First-principles data

Compound, Space group, Case, experiment, Theory, Remark, Maximum zone-center phonon frequency (no LO-TO splitting) [cm-1]
In3GaNAs3, "Amm2, #38", -, -, PET-OMat-S (machine-learned potential), without LO-TO splitting, 417
RhRuAl2, Fm-3m, on the lattice of RhCoAl2, -, BEEF-vdW, without LO-TO splitting, 368
SnZrF6, "R-3, #148", -, -, r2SCAN+D3(BJ), without LO-TO splitting, 608
Fr2AgAsCl6, "Fm-3m, #225", "biaxial ε_∥ = +2.4%, (001) plane", -, PBEsol, without LO-TO splitting, 255
LiAlI4, "I-4, #82", -, -, PET-OMAD-S+D3(BJ) (machine-learned potential), without LO-TO splitting, 337
Mg2Si, Fm-3m, +2% uniaxial strain along [111], "unstrained Mg2Si (Fm-3m): highest zone-centre phonon 266.9 cm⁻¹ (300 K, infrared-active TO mode)", PBEsol, without LO-TO splitting, 283
V2Ni, Fmmm, -, -, r2SCAN, without LO-TO splitting, 296
ScCuAl2, P4/mmm, -, -, PET-OMat-S (machine-learned potential), without LO-TO splitting, 342
Zr4CN, "Cmmm, #65", "ε_biax = +2% in the (010) plane, all other strains zero", -, PBEsol, without LO-TO splitting, 574
YScO3, P63/mmc, -, -, r2SCAN+D3(BJ), without LO-TO splitting, 703
Y2ZnSi, "Amm2, #38", -, -, PET-MAD-S 1.6 (machine-learned potential), without LO-TO splitting, 269
Ge3Si3C2, "Pmm2, #25", P = 3 GPa, -, GFN1-xTB (tight binding), without LO-TO splitting, 532
CdHg2Zn3Te6, "Pmm2, #25", -, -, PBEsol, without LO-TO splitting, 186
Rh2O3(II)-type In2O3, -, "biaxial ε_∥ = +1.5%, (010) plane", "unstrained In2O3 (cubic bixbyite, Ia-3): highest zone-centre phonon 628 cm⁻¹ (powder, 300 K, Raman scattering)", PET-OMat-S (machine-learned potential), without LO-TO splitting, 560
V4Cr, "R-3m, #166", [11-20]–[0001] shear strain: +1.5%, -, MACE-MPA-0 (machine-learned potential), without LO-TO splitting, 293
C4N6, "Cmce, #64", -, -, r2SCAN+D3(BJ), without LO-TO splitting, 2341
SrPd2SiP, I4mm, -, -, r2SCAN, without LO-TO splitting, 351
InSiS3, "P-31m, #162", "biaxial ε_∥ = +0.5%, (0001) plane", -, rVV10, without LO-TO splitting, 551
PbGe4S2Se3, "R3m, #160", -, -, PET-OMat-S (machine-learned potential), without LO-TO splitting, 251
Ca2CoPt3, R-3m, -, -, r2SCAN, not the ground state; without LO-TO splitting, 248
PtCd3, "C2/m, #12", -, -, PBEsol, without LO-TO splitting, 166
ScNi4Al, "Cmmm, #65", -, -, HSE03, without LO-TO splitting, 441
Hf2NiGa, "P4/mmm, #123", -, -, MACE-MPA-0 (machine-learned potential), without LO-TO splitting, 164
TiB, "Pnma, #62", -, -, HSE06, without LO-TO splitting, 792